First-principles data

PET-OMAD-S (machine-learned potential) predicts that Cd₂HgTe₃ (space group C222) (+1% biaxial strain in the (001) plane) has a volume per atom of 34.6 Å³ per atom.
optB86b-vdW gives Mn2Ni (space group P4/nmm) a volume per atom of 10.6 Å³ per atom.
PET-MAD-S 1.6+D3(BJ) (machine-learned potential) predicts that Cs₂Pb₂Cl₃Br₃ (space group Pmm2) has a volume per atom of 38.6 Å³ per atom.
GGA-PBEsol gives Sr₂InTaO₆ (space group Fm-3m) a volume per atom of 13.6 Å³ per atom. Measurements on it find a volume of 13.84 Å³/atom (diffraction).
GGA-PBE predicts that LaB₃O₆ (space group C2) has a volume per atom of 12.0 Å³ per atom. Measurements on LaB3O6 (C2/c) find a volume of 10.53 Å³/atom (diffraction).
SevenNet-l3i5 (machine-learned potential) predicts that TiCrO3 (space group R32) (+3% biaxial strain in the (0001) plane) has a volume per atom of 11.3 Å³ per atom.
GGA-PBEsol predicts that Ga4Al2P5Sb (space group Cm) (+0.8% biaxial strain in the (010) plane) has a volume per atom of 21.7 Å³ per atom.
DFT-LDA gives CdHg₃Te₄ (space group P-43m) a volume per atom of 33.6 Å³ per atom.
PET-MAD-S 1.6 (machine-learned potential) predicts that CuGaS₂ (space group P3m1) (-1.5% biaxial strain in the (0001) plane) has a volume per atom of 18.4 Å³ per atom. As measured, unstrained CuGaS2 (I-42d) has a volume of 18.72 Å³/atom (diffraction).
GGA-PBEsol gives rock-salt GeS (space group Fm-3m) a volume per atom of 19.0 Å³ per atom. As measured, GeS (Pnma) has a volume of 20.48 Å³/atom (diffraction).
Stillinger-Weber (force field) predicts that HgZnTe₂ (space group P-4m2) (-1.5% uniaxial strain along [110]) has a volume per atom of 30.8 Å³ per atom.
PET-MAD-S 1.6 (machine-learned potential) gives KGaF₄ (space group I-4m2) a volume per atom of 15.7 Å³ per atom. As measured, KGaF4 (Pnma) has a volume of 14.56 Å³/atom (diffraction).
PBE+U gives Na₂CdCrF₇ (space group Ima2) a volume per atom of 15.0 Å³ per atom.
MACE-MPA-0 (machine-learned potential) gives PdNiGeSi (space group Pm) (at 6 GPa) a volume per atom of 13.7 Å³ per atom.
PBE+D4 gives Cd₅S₃Se₂ (space group R3m) a volume per atom of 26.7 Å³ per atom.
PBE+D3(BJ) predicts that VSnSe₂S₂ (space group P3m1) (-3% uniaxial strain along [1-100]) has a volume per atom of 20.8 Å³ per atom.
GGA-PBEsol predicts that CoFe (space group Imma) (-0.8% biaxial strain in the (001) plane) has a volume per atom of 10.8 Å³ per atom. Measurements on unstrained CoFe (Pm-3m) find a volume of 11.66 Å³/atom (diffraction).
SevenNet-0 (machine-learned potential) gives Hf₂SiGeO₈ (space group P2/m) a volume per atom of 10.7 Å³ per atom.
Stillinger-Weber (force field) predicts that CdHgTe₂ (space group R3m) (-0.5% uniaxial strain along [1-100]) has a volume per atom of 33.8 Å³ per atom.
GGA-PBEsol gives TaSbO₅ (space group Pm) a volume per atom of 13.8 Å³ per atom.
GGA-PBEsol predicts that AgCuO (space group Cmme) (at 2.5 GPa) has a volume per atom of 13.7 Å³ per atom.
DFT-LDA predicts that RuO₄ (space group C2/c) (+0.75% biaxial strain in the (100) plane) has a volume per atom of 13.1 Å³ per atom.
rSCAN gives LiIrAl₂ (space group Fm-3m) a volume per atom of 13.5 Å³ per atom. When it is measured, the volume is 13.54 Å³/atom (diffraction).
GGA-PBEsol predicts that InGaO₃ (space group Cm) (-1.5% uniaxial strain along [010]) has a volume per atom of 12.0 Å³ per atom. Measurements on unstrained InGaO3 (P63/mmc) find a volume of 11.42 Å³/atom (diffraction).